DFT results

## A15 Nb3Ga
GGA-PBE results
density of states within about 0.4 eV of the Fermi level: 1.306 states/eV per atom

## CoNiSi2Ge2 (space group R-3m), 4 + 4 superlattice
GGA-PBE results
density of states within about 0.4 eV of the Fermi level: 0.268 states/eV per atom

## TaNbSeSTe2 (space group P3m1, No. 156), (1,1) superlattice
rSCAN results
remark: doubtful: the average over energy may be far from the value at the Fermi level itself, and can even change the other way
density of states within about 0.4 eV of the Fermi level: 0.694 states/eV per atom

## VTaC2 (vanadium tantalum carbide) (space group R-3m, No. 166)
GGA-PBE results
density of states within about 0.4 eV of the Fermi level: 0.435 states/eV per atom

## In-Sn compound InSn (space group P4/nmm, No. 129), (2,2) superlattice
GGA-PBEsol results
density of states within about 0.4 eV of the Fermi level: 0.465 states/eV per atom

## HfZrV2Si2Ge2 (space group Pmm2), 1 + 1 superlattice
WC results
density of states within about 0.4 eV of the Fermi level: 0.788 states/eV per atom

## Sb3AlAs4 (space group Pmm2)
GGA-PBE results
density of states within about 0.4 eV of the Fermi level: 0.262 states/eV per atom

## WSiC2 (space group P63mc)
DFT-LDA results
density of states within about 0.4 eV of the Fermi level: 0.453 states/eV per atom

## CuAgPdSn (space group Pm), 1 + 1 superlattice
GGA-PBEsol results
density of states within about 0.4 eV of the Fermi level: 0.353 states/eV per atom

## Y-Ir-Mg-Al compound Y2Ir2MgAl (space group Pmma, No. 51), (2,2) superlattice
GGA-PBEsol results
density of states within about 0.4 eV of the Fermi level: 0.646 states/eV per atom

## MnCrNi2As2 (space group Pmm2), 1 + 1 superlattice
MS2 results
density of states within about 0.4 eV of the Fermi level: 0.559 states/eV per atom
spin polarisation near the Fermi level: -20.07 %
largest spin moment on one atom: 2.785 μB

## InAl2As2Bi (space group P3m1)
r2SCAN meta-GGA results
density of states within about 0.4 eV of the Fermi level: 0.143 states/eV per atom

## Al-Ag compound AlAg (space group P4/mmm, No. 123), (1,1) superlattice
WC results
density of states within about 0.4 eV of the Fermi level: 0.355 states/eV per atom
Drude plasma energy (mean over directions): 8.383 eV
Drude plasma energy (in the basal plane): 8.330 eV
Drude plasma energy (along c): 8.490 eV
resistivity times mean free path, ρλ (mean over directions): 8.130 10⁻¹⁶ Ω m²
resistivity times mean free path, ρλ (in the basal plane): 8.087 10⁻¹⁶ Ω m²

## Pt3PdGe4 (platinum palladium germanide) (space group Pm, No. 6)
AM05 results
density of states within about 0.4 eV of the Fermi level: 0.270 states/eV per atom

## Pt2Ni2GeSi3 (space group Pm, No. 6)
r2SCAN meta-GGA results
density of states within about 0.4 eV of the Fermi level: 0.244 states/eV per atom

## Ti2PBr (space group P-6m2, No. 187)
DFT-LDA results
density of states within about 0.4 eV of the Fermi level: 0.565 states/eV per atom

## Zr3Nb3Hg2 (space group R-3), 2 + 2 superlattice
GGA-PBEsol results
density of states within about 0.4 eV of the Fermi level: 0.995 states/eV per atom

## ZrN (zirconium nitride) (space group P63/mmc, No. 194)
GGA-PBE results
density of states within about 0.4 eV of the Fermi level: 0.273 states/eV per atom

## La2MnCoGe2 (lanthanum manganese cobalt germanide) (space group P-4m2, No. 115)
BLYP results
remark: doubtful: the average over energy may be far from the value at the Fermi level itself, and can even change the other way
density of states within about 0.4 eV of the Fermi level: 0.886 states/eV per atom
spin polarisation near the Fermi level: -23.02 %

## Au2CuPdIn3Sn (space group Pmm2, No. 25), (1,1) superlattice
GGA-PBE results
density of states within about 0.4 eV of the Fermi level: 0.355 states/eV per atom

## HfVO4 (space group I-4m2)
GGA-PBE results
remark: doubtful
density of states within about 0.4 eV of the Fermi level: 0.434 states/eV per atom
spin polarisation near the Fermi level: 96.72 %

## ZrWGe2Si2 (space group Amm2, No. 38)
r2SCAN meta-GGA results
density of states within about 0.4 eV of the Fermi level: 0.326 states/eV per atom

## AuSn2Sb2 (gold tin antimonide) (space group Aea2, No. 41), (1,1) superlattice
GGA-PBEsol results
remark: doubtful
density of states within about 0.4 eV of the Fermi level: 0.486 states/eV per atom

## MoWAl2N4 (molybdenum tungsten aluminum nitride) (space group P3m1, No. 156), (2,2) superlattice
DFT-LDA results
density of states within about 0.4 eV of the Fermi level: 0.573 states/eV per atom

## NbWSe4 (space group P-6m2)
GFN1-xTB (tight binding) results
density of states within about 0.4 eV of the Fermi level: 0.547 states/eV per atom

## Ag-Pd compound AgPd (space group P3m1, No. 156), (4,4) superlattice
revPBE results
remark: doubtful
density of states within about 0.4 eV of the Fermi level: 0.882 states/eV per atom

## Co-Pd compound CoPd (space group R-3m, No. 166), (2,2) superlattice
GGA-PBE results
density of states within about 0.4 eV of the Fermi level: 1.160 states/eV per atom
spin polarisation near the Fermi level: -58.75 %
largest spin moment on one atom: 1.855 μB
Drude plasma energy (mean over directions): 6.136 eV
Drude plasma energy (in the basal plane): 6.599 eV
Drude plasma energy (along c): 5.085 eV
expt.: Co0.5Pd0.5 (alloy, Fm-3m): ordered moment = 1.97 μB (for Co, magnetic diffuse neutron scattering)

## Fe-Pt-Cu-Ni compound Fe2Pt4CuNi (space group Pmma, No. 51), (2,2) superlattice
PW91 results
density of states within about 0.4 eV of the Fermi level: 0.823 states/eV per atom
spin polarisation near the Fermi level: -53.65 %
largest spin moment on one atom: 3.251 μB

## TaVN2 (space group Imm2)
revTPSS results
density of states within about 0.4 eV of the Fermi level: 0.128 states/eV per atom

## SnPbSi2CGe3 (space group Pm), 2 + 2 superlattice
GGA-PBE results
remark: doubtful
density of states within about 0.4 eV of the Fermi level: 0.227 states/eV per atom

## Hf2NbWO8 (hafnium niobium tungsten oxide) (space group P1, No. 1), (2,2) superlattice
GGA-PBE results
density of states within about 0.4 eV of the Fermi level: 0.327 states/eV per atom

## HfTiC2 (hafnium titanium carbide) (space group C2/m, No. 12)
DFT-LDA results
density of states within about 0.4 eV of the Fermi level: 0.167 states/eV per atom